Simulation summary

At the DFT (r2SCAN) level, the (001) surface of monoclinic Ni8Ir2Ge (C2/m) shows a surface energy of 2.2 J/m².
According to DFT (r2SCAN), the (100) surface of tetragonal RuTaO4 (I41md) has a work function of 5.4 eV.
At the DFT (r2SCAN) level, the (0001) surface of trigonal CoCuSb2 (P-3m1) shows a surface energy of 0.9 J/m².
At the r²SCAN+rVV10 level, the (203) surface of monoclinic Sc2Te (C2/m) shows a surface energy of 0.9 J/m².
At the DFT (r2SCAN) level, tetragonal Hf2TaSi2 (P4/mbm) shows a volume of 17 Å³ per atom.
According to r²SCANh, triclinic HgCd15Be8O24 (P1) has a calculated band gap of 1.8 eV.
According to r²SCAN+rVV10, monoclinic Ba2GeN (P21/c) has a mean surface energy of the equilibrium shape of 0.59 J/m², a share of the equilibrium shape on its main form of face of 21 %, a flatness of the equilibrium shape of 1.054, an elongation of the equilibrium shape of 1.08, a sphericity of the equilibrium shape of 0.94 and a formation energy of a 5 nm particle of -0.563 eV per atom.
According to DFT (r2SCAN), monoclinic rubidium lanthanum tungstate (RbLaW2O8) (C2/m) has a volume of 15 Å³ per atom. As measured, it has a volume of 14.68 Å³/atom (diffraction).
At the DFT (r2SCAN) level, cubic Zn2Ni3SbO8 (P4332) shows a density of 6.20 g/cm³, an energy above competing phases of -18 meV/atom and a cohesive energy of 4.45 eV/atom.
According to hybrid DFT (HSE06), scheelite-type barium molybdate has a net moment of 0.0 μB per atom.
At the r²SCAN+D4 level, the (201) surface of triclinic VS2Cl2 (P-1) shows a surface energy of 0.2 J/m².
At the r²SCAN+rVV10 level, orthorhombic HgBe2Se3 (Fdd2) shows an electrons' distance to the next band at their edge of 0.51 eV, a holes' least distance to the next band, among the states near their edge of 0.00 eV, a hole mass in the lightest direction of 0.33 mₑ, a hole mass in the heaviest direction of 4.59 mₑ, a distance from the holes' edge to the other spin's of 0.00 eV and a holes' distance to the next band at their edge of 0.05 eV.
According to r²SCAN+rVV10, the (001) surface of tetragonal CsFeAs (P4/nmm) has a work function of 2.3 eV.
At the DFT (r2SCAN) level, Y2Al (Pnma) shows a density of 4.24 g/cm³, an energy above competing phases of -3 meV/atom, a cohesive energy of 4.28 eV/atom and a states at Fermi level of 0.78 per eV per atom. Measurements on Y2Al (Pnma) find a density of 4.344 g/cm³ (X-ray density).
At the DFT (r2SCAN) level, the (010) surface of orthorhombic NiVTe2 (Pmna) shows an adsorption energy of H by r2SCAN of 0.39 eV, an adsorption energy of OH by r2SCAN of 1.333 eV and an adsorption energy of H less that of OH by r2SCAN of -0.94 eV.
At the r²SCAN with the coupling to phonons level, GaSnO2 (R-3m) shows a Sommerfeld coefficient γ in r2SCAN of 1.31 mJ/(mol K²).
According to r²SCAN+rVV10, the (100) surface of Ta7NbW4 (Immm) has a surface energy of 3.2 J/m².
According to hybrid DFT (HSE06), Mg3CdSe4 (P-43m) has a net moment of 0.0 μB per atom.
At the DFT (r2SCAN) level, the (131) surface of monoclinic Zr5TaN6 (C2/m) shows a surface energy of 1.5 J/m².
At the r²SCAN+rVV10 level, rhombohedral Cs4CaF6 (R-3c) shows a net moment of 0.0 μB per atom.
At the r²SCAN+rVV10 level, cubic Y4AlSe3 (Pm-3m) shows a net moment of 0.0 μB per atom.
At the DFT (r2SCAN) level, the (201) surface of monoclinic V5C2 (C2/m) shows a work function of 4.7 eV.
According to r²SCAN+rVV10, cubic In4BiAs3 (P-43m) has a shear modulus of 24 GPa and a Young's modulus of 62 GPa.
At the DFT (r2SCAN) level, the (101) surface of orthorhombic Pd4Te (Fdd2) shows a surface energy of 1.0 J/m².
According to r²SCAN+U, triclinic Li2CoTi4O4(PO4)4 (P1) has a shear modulus of 64 GPa and a Young's modulus of 160 GPa.
At the DFT (r2SCAN) level, the (001) surface of Ti4BN2 (P-1) (remark: on the Ti side of (001), next to Ti) shows a barrier to splitting adsorbed H2 in r2SCAN of 0.14 eV, a transition-state energy for splitting H2 in r2SCAN of -0.03 eV and an energy of H2's fragments side by side in r2SCAN of -1.66 eV.
According to DFT (r2SCAN), Ti5ZnGa3 (P63/mcm) has a largest atomic moment of 0.51 μB, a magnetisation of 0.00 T, a size of the spin polarisation at Fermi level of 0.00 % and a lead of parallel spins over the best other order of -5 meV per magnetic atom.
According to DFT (r2SCAN), tetragonal FePd2Pt2 (I4/mmm) has a shear modulus of 73 GPa and a Young's modulus of 196 GPa.
At the DFT (r2SCAN) level, tetragonal WMo8 (I4/mmm) shows an energy of formation of 0.0 eV per atom.
At the band alignment in G0W0 (on r²SCAN's bands) level, the (010) surface of monoclinic Mg2CdTe3 (Cc) shows an ionisation energy by G0W0 of 6.97 eV and an electron affinity by G0W0 of 3.67 eV.
At the DFT (r2SCAN) level, the (111) surface of η-carbide Mo3Mn3C shows a surface energy of 2.4 J/m².
At the DFT (r2SCAN) level, the (110) surface of orthorhombic Sc2HfSe4 (Cmmm) shows a surface energy of 0.7 J/m².